Computed values

We ran PET-OMat-S (machine-learned potential) on CoPtCuAl5 in P4mm and found that its bulk modulus B0 is 119 GPa.
When monoclinic L-histidine (C6H9N3O2) is calculated with rVV10, the hole effective mass mh* harmonically averaged over directions is 3.261 m_e, the G_VRH is 9.04 GPa, the VRH-averaged elastic modulus E is 23.48 GPa and the Poisson's ratio νH in the Hill approximation is 0.298.
When Ca1 Mg1 Sb1 in I4/mmm, tetragonal (-1% uniaxial strain parallel to [001]) is calculated with PET-OMat-S (machine-learned potential), the mean atomic volume is 27 Å^3/atom.
When Cl2 Po1 in Fm-3m, cubic is calculated with DFT (PBEsol), the mean atomic volume is 28 Å^3/atom. In experiments on Cl2 Po1 (Pmmm), the volume is 23.77 Å³/atom (diffraction).
When Fe2 Ni4 Pd1 Pt1 in P4/mmm, tetragonal is calculated with SevenNet-0 (machine-learned potential), the mean atomic volume is 12 Å^3/atom.
When C3H6N6O5 in P21/c (at 6 GPa) is calculated with r2SCAN+D3(BJ) (remark: doubtful), the electron effective mass is 4.94 m_e.
We ran DFT (PBEsol) on Al5 Co4 Mo1 in P4/mmm, tetragonal and found that its D(E) averaged from about 0.2 eV below to about 0.2 eV above EF is 0.644 states/eV per atom, its G_VRH is 94.44 GPa, its VRH-averaged elastic modulus E is 243.4 GPa, its elastic stiffness c11 is 278.5 GPa, its elastic stiffness c12 is 153.8 GPa and its elastic stiffness c13 is 152.2 GPa.
We ran DFT-LDA on Ca2ScBiO6 in Fm-3m (remark: doubtful: it includes the strain energy of another functional's geometry) and found that its formation energy is -2.6 eV per atom.
When Co1 Fe5 Ni1 in Cm, monoclinic is calculated with DFT-LDA, the computed band gap is 0.0 eV.
We ran r2SCAN+rVV10 on BaB2O3F2 in P31m and found that its mean atomic volume is 11 Å^3/atom.
When Ag4 Fr3 Rb1 in Pmmm, orthorhombic is calculated with PET-MAD-S 1.6 (machine-learned potential), the bulk modulus B0 is 14 GPa.
When LiNbO3-type ZnGeO3 in R3c is calculated with TASK, the computed band gap is 3.1 eV.
When N2 Zn1 Zr3 in P63/mmc, hexagonal is calculated with r2SCAN meta-GGA, the D(E) averaged from about 0.4 eV below to about 0.4 eV above EF is 0.470 states/eV per atom.
We ran DFT (PBEsol) on Pb1 Se1 Te1 Zn1 in P3m1, trigonal and found that its hole effective mass mh* harmonically averaged over directions is 0.340 m_e.
We ran HSE06 hybrid DFT on copper aluminate spinel (+0.5% uniaxial strain parallel to [111]) (remark: doubtful: the run may have ended in a false, metastable or unconverged electronic or spin state) and found that its highest spin magnetic moment among all atomic sites is 0.703 μ_B.
When AgNi2AsO6 in R3 (spins alternating (10-11) planes) is calculated with r2SCAN meta-GGA, the mean atomic volume is 10 Å^3/atom.
We ran MS-B86bl on Au1 Ba2 N1 in R-3m, rhombohedral (remark: doubtful) and found that its hole effective mass mh* harmonically averaged over directions is 0.571 m_e.
We ran rVV10 on Cl2 Mg1 S1 Sr1 in P2/m, monoclinic and found that its mean atomic volume is 25 Å^3/atom.
When Bi1 In1 Se2 in R-3m, rhombohedral is calculated with DFT (PBEsol), the elastic stiffness c44 is 38.67 GPa, the Poisson's ratio νH in the Hill approximation is 0.275, the longitudinal sound speed in the polycrystalline material is 3.149 km/s, the polycrystalline transverse sound velocity is 1.755 km/s and the θD from elastic constants is 193.1 K.
We ran vdW-DF-cx on Al1 As1 B5 P5 in P3m1, trigonal (uniaxial [11-20] strain of +3%, laterally clamped) and found that its D(E) averaged from about 0.4 eV below to about 0.4 eV above EF is 0.059 states/eV per atom.
When Co1 H6 K1 Zn1 in P312, trigonal is calculated with DFT (PBEsol), the static dielectric constant ε0 is 11.
We ran r2SCAN meta-GGA on Ge1 P4 Pd2 Si5 in P1, triclinic (-3% uniaxial strain parallel to [010]) and found that its mean atomic volume is 17 Å^3/atom.
When Ag2 Al1 Ti1 in P4/mmm, tetragonal is calculated with DFT (PBEsol), the mean atomic volume is 16 Å^3/atom.
We ran r2SCAN+rVV10 on 4H-tin(IV) sulfide in P63mc, hexagonal (at 4 GPa) and found that its mean atomic volume is 21 Å^3/atom.
We ran DFT-LDA on Co3 P1 Rh1 in Pm-3m, cubic and found that its D(E) averaged from about 0.2 eV below to about 0.2 eV above EF is 1.738 states/eV per atom, its spin polarisation in the vicinity of the Fermi level is -61.15 % and its highest spin magnetic moment among all atomic sites is 1.278 μ_B.
We ran r2SCAN meta-GGA on SrCaMgSi7 in P-4m2 and found that its mean atomic volume is 20 Å^3/atom.
When SbNi2GaO6 in R3 is calculated with vdW-DF-cx+U, the net magnetic moment μ is 0.0 μB/atom.
We ran r2SCAN meta-GGA on Cu2 Ga2 S1 Se3 in P1, triclinic and found that its mean atomic volume is 21 Å^3/atom.
When Cr1 Mn1 O6 Sn1 in P312, trigonal is calculated with DFT (PBEsol), the net magnetic moment μ is 0.6 μB/atom.
We ran HSE06 hybrid DFT on Ge2 Ru1 Ta5 in P-4m2, tetragonal and found that its D(E) averaged from about 0.2 eV below to about 0.2 eV above EF is 0.313 states/eV per atom.
We ran rSCAN on Pt2Ag in Cmcm (remark: doubtful: it includes the strain energy of another functional's geometry) and found that its energy relative to the I4/mmm ordering is 11.51 meV/atom.
We ran DFT (PBEsol) on Au1 Co1 Na2 O4 in Pm, monoclinic (at 8 GPa) and found that its computed band gap is 0.5 eV.